DFT results

- Ga$_3$InN$_4$ (space group No. 160): r²SCAN atomic volume 12.4 Å^3/atom
- GaSc$_3$N$_4$ (space group No. 12): r²SCAN (remark: without LO-TO splitting) highest Γ-point phonon frequency 659 cm⁻¹
- CdAl4P4Te (space group R3m), -1% uniaxial strain along [11-20]: SevenNet-0 (machine-learned potential) (remark: without LO-TO splitting) highest Γ-point phonon frequency 410 cm⁻¹
- AuCaSi (space group No. 187): LDA (remark: doubtful: it relaxed to a cell whose proportions differ from the given one's by over 8%) average DOS within approximately ±0.2 eV of the Fermi level 0.408 states/eV per atom, average Fermi velocity 6.533 10⁵ m/s
- Na2ZrF6 (space group P-31m): vdW-DF3-opt2 (remark: doubtful) effective mass of electrons 6.08 m_e
- AlGa3P3As (space group Pm): HSE06 theoretical band gap E$_g$ 2.04 eV
- SrMg2TeO6 (space group R-3): G0W0+BSE binding energy E$_{bind}$ of the lowest momentum-direct exciton 1.290 eV, spectral position of the lowest-energy bright exciton 5.843 eV, refractive index at 589 nm including excitonic effects 1.807
- InScY$_2$N$_4$ (space group No. 99), -1% biaxial strain in the (001) plane: r²SCAN relative change in the (001) interplanar spacing 0.782 %
- ScHBrI (space group No. 160): LDA theoretical minimum direct energy gap 2.326 eV
- chalcopyrite-type ZGP, -0.5% biaxial strain in the (001) plane: r²SCAN lowest q = 0 optical phonon frequency ν$_{opt}$ (minus sign if imaginary) 101.4 cm⁻¹, mean clamped-ion dielectric constant 10.55, long-wavelength index of refraction (isotropic average) 3.248; vs expt.: unstrained ZnGeP2 (chalcopyrite, I-42d): electronic permittivity = 10.07, refractive index = 3.09
- SnScTe (space group No. 129), +1% biaxial strain in the (001) plane, other dimensions held: r²SCAN lowest q = 0 optical phonon frequency ν$_{opt}$ (minus sign if imaginary) 40.04 cm⁻¹
- AlZn$_2$PdGd (space group No. 44): HSE06 polycrystalline P-wave velocity 3.987 km/s, v$_t$ (polycrystal) 1.797 km/s, θ$_D$^el 226.7 K
- Ge$_3$Si$_3$C$_2$ (space group No. 25), at 1.5 GPa: N12 average DOS within approximately ±0.2 eV of the Fermi level 0.059 states/eV per atom
- AlSc$_2$YN$_4$ (space group No. 166), at 9 GPa: HSE06 ΔV/V$_0$ -3.870 %
- RbKTl2BrCl3 (space group Pm, #6): PBEsol formation energy -1.45 eV per atom
- NbSi4C5 (space group I-4m2): r²SCAN formation energy -0.13 eV per atom
- GaInN$_2$ (space group No. 115), -2% biaxial strain in the (100) plane: SCAN0 theoretical minimum direct energy gap 2.274 eV; vs expt.: In0.5Ga0.5N (alloy, wurtzite, P63mc): band gap = 1.75 eV (film, 295 K, optical absorption)
- Cs2PtCl2Br2 (space group Pmm2), -2% biaxial strain in the (001) plane: HSE06 theoretical minimum direct energy gap 3.354 eV, strain-induced change in total energy 2.263 meV per atom, average in-plane stress (tensile positive) -0.458 GPa
- Pb$_2$CdMgP$_4$ (space group No. 82): PET-OMat-S+D3(BJ) (machine-learned potential) elastic constant C$_{44}$ 29.99 GPa, Hill-averaged Poisson ratio 0.328, polycrystalline P-wave velocity 3.894 km/s, v$_t$ (polycrystal) 1.970 km/s, θ$_D$^el 220.9 K
- AgBGeO$_4$ (space group No. 82): MACE-MPA-0+D3(BJ) (machine-learned potential) bulk elastic modulus 115 GPa
- V$_2$LuYO$_8$ (space group No. 82), on the lattice of LuInV2O8: r²SCAN (remark: without LO-TO splitting) highest Γ-point phonon frequency 867 cm⁻¹
- InAl2P2As (space group P3m1): PBEsol elastic constant C$_{13}$ 41.00 GPa, elastic constant C$_{33}$ 143.3 GPa, elastic constant C$_{44}$ 33.38 GPa, Hill-averaged Poisson ratio 0.281, H$_V$ (empirical estimate) 5.775 GPa, polycrystalline P-wave velocity 5.822 km/s
- Cu$_2$LuLaO$_2$Se$_2$ (space group No. 99), -2.4% uniaxial strain along [100], other dimensions held: r²SCAN (remark: without LO-TO splitting) highest Γ-point phonon frequency 513 cm⁻¹
- HfIn2Pt2 (space group C2/m): PBEsol mean bond length at the In site for 4-fold coordination 2.811 angstrom